Simulation summary

Formula, Symmetry, System, experimental value, Method, Remark, Result
α-tungsten monoboride, -, -1% [110] uniaxial strain, unstrained WB (I41/amd): volume 10.27 Å³/atom (diffraction), SevenNet-0 (machine-learned potential), -, volume per atom 10.5 Å³/atom
ZrCo6Ge6, P6/mmm, -, "a = 5.061, c = 7.808 Å (single crystal, X-ray diffraction), density 8.45 g/cm³", DFT (PBE), -, lattice parameter a 5.066 Å; c 7.773 Å; density 8.465 g cm⁻³; avg. NN distance rNN 2.456 Å; minimum first-shell distance around Co 2.431 Å; distance from cobalt to the furthest atom in its first coordination sphere 2.628 Å
MgTm4Ni, F-43m, -, a = 13.429 Å (X-ray diffraction), DFT (PBE), -, lattice parameter a 13.41 Å
NiInSn2, P-6m2, -, -, DFT (PBEsol), -, formation energy from the elements -0.09 eV/atom
YSc2In2N5, Imm2, -1% biaxial strain in the (001) plane, -, DFT (PBEsol), -, harmonic average of the effective mass of holes over crystal directions 0.375 mₑ
CdNbSb2, P3m1, -, -, MACE-MPA-0 (machine-learned potential), -, formation energy from the elements 0.30 eV/atom
MnFePtNi, Cmmm, -, -, AM05, doubtful: it includes the strain energy of another functional's geometry, formation energy from the elements 0.00 eV/atom
cubic antiperovskite Ca3NSb, -, in the Ca3NBi lattice, -, DFT (PBE), -, harmonic average of the effective mass of holes over crystal directions 0.141 mₑ